Simulation summary

YGa2 (P6/mmm) by r2SCAN+rVV10 → lowest optical phonon frequency at Γ 53 cm⁻¹, highest Γ-point phonon frequency without LO–TO splitting 278 cm⁻¹
ErNiSi (Pnma) by DFT (r2SCAN) → shear modulus G 71 GPa, Young's modulus of elasticity 178 GPa
Ir2O5 (C2/c) by DFT (r2SCAN) → density ρ 10.41 g/cc, decomposition energy (negative if stable) 64 meV atom⁻¹, cohesion energy 4.82 eV atom⁻¹, electronic density of states at the Fermi level N(EF) 0.40 per eV per atom
BaMn2Fe4O11 (Cc) by r2SCAN+U → density ρ 5.47 g/cc, decomposition energy (negative if stable) -15 meV atom⁻¹
half-Heusler ScNiSb by DFT (r2SCAN) → bulk elastic modulus 113 GPa
Hg5Te4S (R3m) by HSE06+D3 → theoretical energy band gap 0.00 eV
SnTe (Pnma) by r2SCAN+rVV10 → shear modulus G 16 GPa, Young's modulus of elasticity 39 GPa; vs experiment: SnTe (Fm-3m): shear modulus 20.8 GPa (isotropic average of measured elastic constants), Young's modulus 51.2 GPa (ultrasonic pulse echo)
CHCl3 (Pnma) by r2SCAN+rVV10 → density ρ 2.05 g/cc, decomposition energy (negative if stable) 60 meV atom⁻¹, cohesion energy 3.15 eV atom⁻¹
perovskite SrBiO3 by PET-MAD corrected by r2SCAN, by heating in classical dynamics → lowest temperature at which the thermally averaged structure changes symmetry on heating in MD with a DFT-corrected force field 1012 K
ScTiO3 (R-3) by DFT (HSE06) → HSE06 generalized Kohn–Sham gap underlying the G₀W₀ calculation 2.35 eV
PaZn3 (P63/mmc), (10-10) surface plane by DFT (r2SCAN) → surface energy σ 1.30 J/m²
Ba3ZnO4 (R-3c), (0001) surface plane by DFT (r2SCAN) (remark: may be polar) → surface energy σ 0.75 J/m²
Th3MgC (Pm-3m) by DFT (r2SCAN) → formation enthalpy -0.17 eV atom⁻¹
Mn2Ga5 (P4/mbm) by PBEsol+DMFT at 600 K with a fixed double counting, paramagnetic → band gap of the paramagnetic state from DMFT 0.0 eV, maximum root-mean-square z component of the instantaneous local moment in DMFT 2.79 μ_B, maximum persistent local magnetic moment along one axis in the paramagnetic state (DMFT) 2.22 μ_B
NaAlPH (P63mc), (11-20) surface by DFT (r2SCAN) → surface energy σ 0.81 J/m²
Li4RuH5 (I4/m) by the RPA on a reaction (on r2SCAN's orbitals, with some energies from r2SCAN) (remark: from its rivals) → RPA H2 removal energy averaged over the entire H2 content 1.53 eV per molecule
K4Pb3O8 (R-3m) by the RPA on the volume (on r2SCAN's orbitals) → RPA equilibrium volume 17.69 A^3/atom
MnW(PO4)2 (P21/m) by r2SCAN+U → net magnetization 0.00 μB per atom
cavoite (CaV3O7) by DFT (r2SCAN) → maximum atomic magnetic moment μ_max 0.69 μ_B, μ_0M_s 0.00 T, E(lowest non-FM order) − E(FM) -3 meV per magnetic atom
Ru4Al3Ge (Pmmm) by the RPA on the bulk modulus (on r2SCAN's orbitals) → bulk modulus in the random-phase approximation 212 GPa
Fe3NiP2 (Pmc21) by DFT (r2SCAN) → average discharge voltage to a 0.05 V cutoff vs. Li metal 0.73 V, Li storage capacity down to 0.05 V 558 mAh/g, volumetric change when discharged against lithium to a 0.05 V cut-off 148 %
ZrWN2 (P4/mmm) by DFT (r2SCAN) → volume 11.0 A^3/atom
rocksalt CaTe by diffusion Monte Carlo on cohesion (with LDA's fixed nodes) → cohesive energy E_coh from diffusion quantum Monte Carlo 4.06 eV atom⁻¹; vs experiment: cohesive energy 662 kJ/mol (heats of formation)
TaMn2Al5 (I4/mmm) by DFT (r2SCAN) → formation enthalpy -0.31 eV atom⁻¹
Sr3Ta4O12 (Im-3) by DFT (r2SCAN) → net magnetization 0.00 μB per atom
Mn3CoGe4 (R3), double counting: fixed, bands: r2scan, kelvin: 600 by r2SCAN+DMFT at 600 K with a fixed double counting → smaller of the magnetic-ion shares of the valence and conduction band edge states in DMFT, taken as 0 when no gap exists or a wide band sets it 0.00 %
Ca2CdAs2 (Cm), (201) surface plane by r2SCAN+rVV10 (remark: may be polar) → surface energy σ 0.88 J/m²
Cu3Zn (P-6m2) by DFT (r2SCAN) → density ρ 8.89 g/cc, decomposition energy (negative if stable) 51 meV atom⁻¹, cohesion energy 3.31 eV atom⁻¹, electronic density of states at the Fermi level N(EF) 0.31 per eV per atom
Ca2Ni3O8 (C2/m) by r2SCAN+rVV10 → density ρ 4.49 g/cc, decomposition energy (negative if stable) -12 meV atom⁻¹, cohesion energy 4.97 eV atom⁻¹
Sr2BN2F (Pnma) by hybrid DFT (HSE06) → theoretical smallest direct gap 3.78 eV
Ba4Mo3O10 (I4/mmm) by DFT (r2SCAN) → density ρ 6.81 g/cc, decomposition energy (negative if stable) 2 meV atom⁻¹, cohesion energy 5.81 eV atom⁻¹, electronic density of states at the Fermi level N(EF) 0.29 per eV per atom
MgCd4S5 (I-4) by HSE06, with r2SCAN's spin-orbit correction → theoretical energy gap of the cell's light-absorbing material 2.53 eV